DFT results

At the LDA level, RuNbS$_4$ (space group P$\bar{6}$m2) shows an atomic volume of 17.3 Å^3/atom. According to LDA, ordered Sn$_{0.25}$Ge$_{0.5}$Si$_{0.25}$O$_2$ (space group Cmmm) has an atomic volume of 9.5 Å^3/atom. At the PBE+D3(BJ) level, ZrSn3S4Se4 (space group P3m1) (+2.4% biaxial strain in the (0001) plane) shows an atomic volume of 24.5 Å^3/atom. According to PET-OMAD-S (machine-learned potential), Zr$_4$In$_2$BO (space group P$\bar{3}$m1) (P = 4 GPa) has an atomic volume of 17.4 Å^3/atom. According to revPBE+D3(BJ), In$_2$AlN$_3$ (space group Cmc2$_1$) ((100) biaxial strain, ε = -1.6%) has an atomic volume of 13.5 Å^3/atom. According to PBEsol, L10 CoPt (space group P4/mmm) (ferromagnetic order) has an atomic volume of 13.0 Å^3/atom. When CoPt (P4/mmm) is measured, the volume is 13.34 Å³/atom (diffraction). At the MACE-MPA-0 (machine-learned potential) level, Ba2RuPbO6 (space group P4/mmm) shows an atomic volume of 15.2 Å^3/atom. According to PBEsol, MgCdS2 (space group P3m1) (-3% uniaxial strain along [11-20]) has an atomic volume of 23.4 Å^3/atom. According to PET-MAD-S 1.6 (machine-learned potential), ordered CdS$_{0.4}$Se$_{0.4}$Te$_{0.2}$ (space group I$\bar{4}$m2) ((100) biaxial strain, ε = +1.5%) has an atomic volume of 29.0 Å^3/atom. According to MACE-MPA-0 (machine-learned potential), ReCrO$_4$ (space group Immm) has an atomic volume of 10.8 Å^3/atom. Measurements on ReCrO4 (C2/m) find a volume of 10.23 Å³/atom (diffraction). At the PBEsol level, α-PbO2-type TiO$_2$ (under uniaxial strain of +1% in the [010] direction) shows an atomic volume of 10.2 Å^3/atom. In experiments on unstrained TiO2 (P42/mnm), the volume is 10.39 Å³/atom (diffraction). According to PET-MAD-S 1.6 (machine-learned potential), B$_4$NPSb$_2$ (space group R3m) has an atomic volume of 13.5 Å^3/atom. At the MACE-MPA-0 (machine-learned potential) level, ordered Sn$_{0.5}$Ge$_{1.5}$SiN$_4$ (space group Pm) shows an atomic volume of 12.6 Å^3/atom. At the LDA level, CdHg$_5$Te$_6$ (space group C2) shows an atomic volume of 28.7 Å^3/atom. At the PBEsol level, K$_4$SnO$_4$ (space group P$\bar{1}$) ((001) biaxial strain, ε = -1.5%) shows an atomic volume of 19.6 Å^3/atom. In experiments on unstrained K4SnO4 (P-1), the volume is 19.83 Å³/atom (diffraction). At the PET-OMat-S+D3(BJ) (machine-learned potential) level, ordered Mg$_{0.5}$Zn$_{0.5}$In$_2$O$_4$ (space group F$\bar{4}$3m) (P = 3 GPa) shows an atomic volume of 12.7 Å^3/atom.